PBE+U predicts that Ca2V2O6F (P1, #1) has an a-axis length of 7.037 Å, a length of lattice vector b of 7.164 Å and a c-axis lattice parameter of 7.166 Å. r2SCAN+D3(BJ) predicts that Cu2V2Se3S3 (Pm, #6) (ε_[001] = -1.5%, uniaxial) has an a-axis length of 6.549 Å, a length of lattice vector b of 3.300 Å, a c-axis lattice parameter of 8.744 Å, a volumetric mass density of 5.282 g/cm3, an average nearest-neighbor distance of 2.351 Å and a minimum first-shell coordination distance d_min of S of 2.280 Å. DFT (PBEsol) gives Ni2Cu2Sn3 (Amm2, #38) an a-axis length of 3.758 Å, a length of lattice vector b of 3.790 Å, a c-axis lattice parameter of 16.26 Å, a volumetric mass density of 8.614 g/cm3 and an average nearest-neighbor distance of 2.618 Å. HSE06+D3 predicts that B2S2O9 (C2, #5) ((001)-plane biaxial strain: +1%) has an a-axis length of 7.848 Å, a length of lattice vector b of 4.232 Å, a c-axis lattice parameter of 8.608 Å, a volumetric mass density of 2.676 g/cm3, an average nearest-neighbor distance of 1.436 Å and a minimum first-shell coordination distance d_min of O of 1.375 Å. As measured, B2S2O9 (C2) has a = 7.76, b = 4.166, c = 8.613 Å (quoted from Logemann and Wickleder, on the paper's own axes).